We ran optB88-vdW on La₃As₂Sb (space group P3̄m1) (remark: without LO-TO splitting) and found that its highest phonon wavenumber at q = 0 (without LO–TO splitting) is 176 cm-1.
When GaInAsSb (space group P3m1) (+1.5% biaxial strain in the (11-20) plane) is calculated with DFT-r2SCAN, the average volume per atom is 29.3 Å³/atom.
When TiMoCu (space group P4/nmm) is calculated with PET-OMat-S (machine-learned potential) (remark: without LO-TO splitting), the highest phonon wavenumber at q = 0 (without LO–TO splitting) is 283 cm-1.
When ordered TiGe₀.₅Si₁.₅ (space group Pmm2) is calculated with BEEF-vdW, the density of electronic states g(E) within roughly 0.2 eV on either side of the Fermi level is 0.491 states/eV per atom.
We ran rVV10 on In2GaTeSe2 (space group P3m1) (+1.6% uniaxial strain along [11-20]) and found that its average volume per atom is 31.2 Å³/atom.
When Ti₆Al₂O (space group Fm3̄m) is calculated with MS1, the E_f is -0.86 eV per atom.
Experiment gives Co0.75Mn0.25 (alloy, Fm-3m) a saturation moment per atom of 0.5 μB (magnetisation). When MnCo3 (space group Pm-3m) is calculated with DFT (LDA), the net spin moment is 0.37 μB per atom.
When NaMg3ZnPAs2 (space group Pmm2) is calculated with PET-OMat-S+D3(BJ) (machine-learned potential), the E_f is -0.47 eV per atom.
When RbKAuSb (space group P21/m) is calculated with PET-OMAD-S (machine-learned potential) (remark: without LO-TO splitting), the highest phonon wavenumber at q = 0 (without LO–TO splitting) is 180 cm-1.
When IrCuAl₃ (space group I4mm) is calculated with DFT-PBEsol, the E_f is -0.40 eV per atom.
Experiment gives ZnTa2O6 (Pbcn) a volume of 11.32 Å³/atom (diffraction). We ran DFT-r2SCAN on ZnTa₂O₆ (space group C2) and found that its average volume per atom is 12.4 Å³/atom.
When NbW3 (space group Immm) (at 4 GPa) is calculated with DFT (LDA), the density of electronic states g(E) within roughly 0.2 eV on either side of the Fermi level is 0.398 states/eV per atom and the Fermi-surface average of v_F is 7.836 10⁵ m/s.
We ran WC on LiRuGa2 (space group Fm-3m) and found that its density of electronic states g(E) within roughly 0.2 eV on either side of the Fermi level is 0.420 states/eV per atom and its Fermi-surface average of v_F is 7.084 10⁵ m/s.
When MgCd₃Hg₂Te₆ (space group P3m1) (+1.2% strain applied along the [11̄00] axis) is calculated with MACE-MPA-0 (machine-learned potential) (remark: without LO-TO splitting), the highest phonon wavenumber at q = 0 (without LO–TO splitting) is 235 cm-1.
We ran DFT-r2SCAN on Ba₄Y₃BiO₁₀ (space group P1) and found that its incompressibility is 47 GPa.
When Hf₃V₂CN₄ (space group P3m1) is calculated with DFT-HSE06 (remark: doubtful), the E_f is -0.98 eV per atom.